Q: What does HSE06@PBE give for Al₃InAs₄(010) (space group Cm, no. 8) (t_film = 8.2 Å)?
A: The calculated direct band gap is 2.148 eV.

Task: estimate the HSEsol result for vacancy-ordered double perovskite TiRb₂Cl₆.
Answer: calculated direct band gap 3.471 eV

Q: What does DFT (PBEsol) give for Ge₂STe(112̄0) (space group R3m, no. 160) (t_film = 8.0 Å)?
A: The calculated direct band gap is 0.847 eV.

Task: estimate the HSE06@PBE result for a sheet of In₂TeSe (space group P3m1, no. 156) (thickness 1 layer).
Answer: calculated direct band gap 1.786 eV

Q: What does DFT (PBEsol) give for Cd2As3I (space group C2/c)?
A: The calculated direct band gap is 1.083 eV.

Task: estimate the optB88-vdW result for the (100) surface of SnCd2F6 (space group I4/mmm) (7.9 Å film).
Answer: calculated direct band gap 2.061 eV

Q: What does DFT (PBE) give for AlSc₄N₅ (space group C2/m, no. 12)?
A: The calculated direct band gap is 1.346 eV.

Q: What does HSE06@PBE give for AlGaLi₂O₄(010) (space group C2/m, no. 12) (t_film = 7.2 Å)?
A: The calculated direct band gap is 4.230 eV.

Task: estimate the SCAN result for Cs₂SeBr₆ (space group Fm3̄m, no. 225).
Answer: calculated direct band gap 2.357 eV

Task: estimate the HSE06@PBE result for a sheet of GaInSe₂ (space group Cm, no. 8) (2 layers thick).
Answer: calculated direct band gap 1.901 eV

Task: estimate the HSE06@PBE result for the (100) surface of tetragonal YOF (space group P4/nmm) (7.6 Å film).
Answer: calculated direct band gap 5.929 eV
Experimentally, bulk YOF (R-3m) has a band gap of 7.2 eV (powder).

Task: estimate the hybrid DFT (HSE06) result for a (11-20) film of Al₂CaSi₂ (thickness ~8 Å, Mg replacing the outermost Ca atoms).
Answer: calculated direct band gap 0.665 eV

Task: estimate the vdW-DF-C09 result for a sheet of Zr3TiSe8 (space group Pmm2) (2 layers).
Answer: calculated direct band gap 0.569 eV

Q: What does GLLB-SC give for Ga₃P₂As(010) (space group Imm2, no. 44) (t_film = 11.7 Å)?
A: The calculated direct band gap is 2.293 eV.

Task: estimate the PBE0@PBE result for SiTe₂(110) (space group I4̄2d, no. 122) (t_film = 20.0 Å).
Answer: calculated direct band gap 2.362 eV

Task: estimate the PBE+D3(BJ) result for Ga₂AlIn₃P₃As₃ (space group P31m, no. 157) (remark: doubtful: the gap is so narrow that the bands may be crossed or inverted).
Answer: calculated direct band gap 0.099 eV

Q: What does DFT (LDA) give for a (110) film of SiO₂ (thickness ~11 Å, Se replacing the outermost O atoms)?
A: The calculated direct band gap is 2.429 eV.

Task: estimate the HSE06@PBE result for LiBaBi (space group P-62m).
Answer: calculated direct band gap 1.039 eV

Task: estimate the PBE0@PBE result for the (11-20) surface of BaMgC2O6 (space group R-3m) (5.0 Å film).
Answer: calculated direct band gap 6.524 eV

Task: estimate the PBE0@PBE result for MoSeTe (space group P3̄m1, no. 164).
Answer: calculated direct band gap 2.433 eV

Task: estimate the optB88-vdW result for a sheet of BiSbS3 (space group P21/m) (3 layers).
Answer: calculated direct band gap 0.673 eV

Q: What does DFT (PBEsol) give for Ge₂NPO (space group Cc, no. 9)?
A: The calculated direct band gap is 2.166 eV.

Q: What does HSE06@PBE give for Cs6O2ICl (space group P-6m2)?
A: The calculated direct band gap is 3.122 eV.

Task: estimate the hybrid DFT (HSE06) result for YLaO₃(112̄0) (space group P3̄m1, no. 164) (t_film = 5.6 Å) (remark: doubtful: the cell's symmetry or starting geometry may have kept it from a lower structure).
Answer: calculated direct band gap 3.515 eV

Q: What does HSE06@PBE give for a sheet of Ga₂SeS (space group P3̄m1, no. 164) (thickness 1 layer)?
A: The calculated direct band gap is 3.241 eV.

Q: What does PBE+D3 give for K₃Cl₂Br (space group Immm, no. 71)?
A: The calculated direct band gap is 4.622 eV.

Task: estimate the PBE+D3 result for Na5Cl3Br2 (space group C2/m).
Answer: calculated direct band gap 4.628 eV

Q: What does DFT (PBE) give for MgZnO2 (space group R-3m)?
A: The calculated direct band gap is 2.856 eV.
When MgZnO2 (alloy, P63mc) is measured, the band gap is 4.5 eV (film).

Task: estimate the DFT (LDA) result for the (110) surface of Pb5S4Se (space group I4/mmm) (8.8 Å film).
Answer: calculated direct band gap 0.684 eV

Task: estimate the DFT (PBEsol) result for the (11-20) surface of Zn4SSe2Te (space group P3m1) (4.0 Å film).
Answer: calculated direct band gap 2.838 eV

Task: estimate the HSE06@PBE result for Al₄P₃As(010) (space group Cm, no. 8) (t_film = 5.9 Å).
Answer: calculated direct band gap 1.095 eV

Q: What does HSE06@PBE give for InP(110) (t_film = 12.6 Å)?
A: The calculated direct band gap is 1.599 eV.
As measured, bulk InP (zinc blende, F-43m) has a band gap of 1.34 eV (300 K).